Calculated properties

Within r²SCAN, ZrCo2 (Fd-3m) is found to have a density of states within about 0.2 eV of the Fermi level of 1.209 states/eV per atom.
FeRu (P4/mmm) (+1% uniaxial strain along [100]) was studied in r2SCAN+rVV10 (remark: doubtful), where its density of states within about 0.2 eV of the Fermi level equals 1.292 states/eV per atom, its mean Fermi velocity equals 4.562 10⁵ m/s, its energy relative to the unstrained cell equals 1.681 meV/atom and its uniaxial stress, positive in tension equals 4.728 GPa.
Within LAK, Ag2In (Cm) (-1.2% biaxial strain in the (001) plane) is found to have a density of states within about 0.2 eV of the Fermi level of 0.248 states/eV per atom.
Within r²SCAN, monoclinic WZr2TiSi4 (Pm) (constrained to the HfZr2TiSi4 lattice) is found to have a density of states within about 0.2 eV of the Fermi level of 0.523 states/eV per atom.
Within LDA, MnNbAs2 (P-3m1) is found to have a density of states within about 0.2 eV of the Fermi level of 0.628 states/eV per atom, a mean Fermi velocity of 2.907 10⁵ m/s, a spin polarisation near the Fermi level of -17.82 % and a largest spin moment on one atom of 2.055 μB.
Within r²SCAN, hexagonal TiNbB4 (P6/mmm) is found to have a density of states within about 0.2 eV of the Fermi level of 0.235 states/eV per atom, a shear modulus (Hill average) of 249.6 GPa, a Young's modulus (Hill average) of 576.4 GPa, an elastic constant C11 of 657.8 GPa, an elastic constant C12 of 89.49 GPa and an elastic constant C13 of 140.1 GPa.
monoclinic PtPdNi2 (C2/m) (+2% strain applied along the [100] axis) was studied in BLYP, where its density of states within about 0.2 eV of the Fermi level equals 1.621 states/eV per atom, its mean Fermi velocity equals 2.349 10⁵ m/s, its spin polarisation near the Fermi level equals -75.15 %, its largest spin moment on one atom equals 0.827 μB, its energy relative to the unstrained cell equals 3.610 meV/atom and its uniaxial stress, positive in tension equals 3.499 GPa.
hexagonal ZrReS4 (P-6m2) was studied in LDA, where its density of states within about 0.2 eV of the Fermi level equals 0.601 states/eV per atom and its largest spin moment on one atom equals 0.000 μB.
D022 titanium trialuminide (I4/mmm) was studied in PBE, where its density of states within about 0.2 eV of the Fermi level equals 0.448 states/eV per atom and its mean Fermi velocity equals 4.534 10⁵ m/s.
tetragonal Mn3Fe3Co2 (P-4m2) was studied in LDA, where its density of states within about 0.2 eV of the Fermi level equals 1.213 states/eV per atom, its spin polarisation near the Fermi level equals 37.61 % and its largest spin moment on one atom equals 2.361 μB.
tetragonal Co2Cu (I4/mmm) was studied in r2SCAN+rVV10, where its density of states within about 0.2 eV of the Fermi level equals 0.752 states/eV per atom, its mean Fermi velocity equals 4.284 10⁵ m/s, its spin polarisation near the Fermi level equals -61.71 % and its largest spin moment on one atom equals 1.892 μB.
Within PBEsol, trigonal mercuric selenide (P3121) (constrained to the HgS lattice) (remark: doubtful) is found to have a density of states within about 0.2 eV of the Fermi level of 0.418 states/eV per atom.
Within r²SCAN, MoAg (Pm-3m) is found to have a density of states within about 0.2 eV of the Fermi level of 1.252 states/eV per atom and an energy relative to the P21/m structure of 613.8 meV/atom.
Within PBE, hexagonal TiWN2 (P-6m2) (remark: doubtful: the average over energy may be far from the value at the Fermi level itself, and can even change the other way) is found to have a density of states within about 0.2 eV of the Fermi level of 0.413 states/eV per atom.
Hf2Au (I4/mmm) (-1.5% uniaxial strain along [100]) was studied in PBEsol, where its density of states within about 0.2 eV of the Fermi level equals 0.355 states/eV per atom, its mean Fermi velocity equals 5.089 10⁵ m/s, its energy relative to the unstrained cell equals 1.926 meV/atom and its uniaxial stress, positive in tension equals -2.183 GPa.
Within vdW-DF-cx, tetragonal GeZn2PSb (P4mm) (at a pressure of 6 GPa) is found to have a density of states within about 0.2 eV of the Fermi level of 0.338 states/eV per atom.
VTiSi2 (Pmmm) (on the lattice of ZrTiSi2) was studied in PBE, where its density of states within about 0.2 eV of the Fermi level equals 0.910 states/eV per atom.
orthorhombic Sn2TiTaO6 (Pmm2) was studied in LDA (remark: doubtful: a missing or small moment may come from starting with too little spin, or none), where its density of states within about 0.2 eV of the Fermi level equals 0.302 states/eV per atom.
Nb (Im-3m) was studied in r²SCAN, where its density of states within about 0.2 eV of the Fermi level equals 1.449 states/eV per atom and its mean Fermi velocity equals 5.868 10⁵ m/s.
Pb2FeTaO6 (P4/mmm) (+1.8% shear strain between [110] and [001]) was studied in PBEsol (remark: not the ground state), where its density of states within about 0.2 eV of the Fermi level equals 0.307 states/eV per atom, its spin polarisation near the Fermi level equals -46.05 %, its largest spin moment on one atom equals 3.255 μB, its energy relative to the unstrained cell equals 0.875 meV/atom and its shear stress equals 1.272 GPa. Measurements on unstrained Pb2FeTaO6 (alloy, R3m) find an ordered moment of 3.08 μB (for Fe, 10 K, neutron powder diffraction).
Ti3Co3SnSi2 (P-62m) (on the lattice of Ti3Co3GeSi2) was studied in optB86b-vdW, where its density of states within about 0.2 eV of the Fermi level equals 0.746 states/eV per atom.
Within PBE, beta-TiPt is found to have a density of states within about 0.2 eV of the Fermi level of 1.470 states/eV per atom, a mean Fermi velocity of 3.779 10⁵ m/s, an elastic constant C11 of 153.2 GPa, an elastic constant C12 of 199.9 GPa and an elastic constant C44 of 49.87 GPa.
tetragonal LaTiO2S (P4/mmm) was studied in LDA, where its density of states within about 0.2 eV of the Fermi level equals 0.397 states/eV per atom.
orthorhombic ZrTi2O (Cmmm) (shear strain of +3.6% between the [001] and [100] directions) was studied in PBE, where its density of states within about 0.2 eV of the Fermi level equals 0.742 states/eV per atom, its energy relative to the unstrained cell equals 3.240 meV/atom and its shear stress equals 1.797 GPa.
monoclinic Pt3Se4Te2 (C2/m) (at a pressure of 1 GPa) was studied in LDA (remark: doubtful), where its density of states within about 0.2 eV of the Fermi level equals 0.307 states/eV per atom.
orthorhombic RuNbO4 (Cmmm) (shear strain of +4.5% between the [100] and [001] directions) was studied in PBE, where its density of states within about 0.2 eV of the Fermi level equals 0.572 states/eV per atom, its spin polarisation near the Fermi level equals -44.22 %, its largest spin moment on one atom equals 0.799 μB, its energy relative to the unstrained cell equals 7.834 meV/atom and its shear stress equals 4.857 GPa.
tetragonal NbMoRu2 (P4/mmm) ((100) plane strained biaxially by -0.75%) was studied in PBE, where its density of states within about 0.2 eV of the Fermi level equals 1.089 states/eV per atom.
VFeC (P3m1) (+1.6% uniaxial strain along [0001], other dimensions held) was studied in PBEsol, where its density of states within about 0.2 eV of the Fermi level equals 0.942 states/eV per atom, its mean Fermi velocity equals 2.302 10⁵ m/s, its spin polarisation near the Fermi level equals 16.92 %, its largest spin moment on one atom equals 1.007 μB, its energy relative to the unstrained cell equals 2.740 meV/atom and its uniaxial stress, positive in tension equals 5.711 GPa.
hexagonal ordered FeSe0.5Te0.5 (P-6m2) (+3% [1-100] uniaxial strain, lateral dimensions fixed) was studied in PBEsol, where its density of states within about 0.2 eV of the Fermi level equals 1.029 states/eV per atom, its spin polarisation near the Fermi level equals -35.09 %, its largest spin moment on one atom equals 1.841 μB, its energy relative to the unstrained cell equals 6.338 meV/atom and its uniaxial stress, positive in tension equals 4.007 GPa.
Within PBEsol, WC-type vanadium mononitride (remark: doubtful) is found to have a density of states within about 0.2 eV of the Fermi level of 0.154 states/eV per atom.
An ultrathin sheet of HfSnTe4 was studied in r²SCAN (remark: doubtful), where its density of states within about 0.2 eV of the Fermi level equals 0.264 states/eV per atom.
Within r²SCAN, cubic Ga2Pb (Fd-3m) is found to have a density of states within about 0.2 eV of the Fermi level of 0.423 states/eV per atom.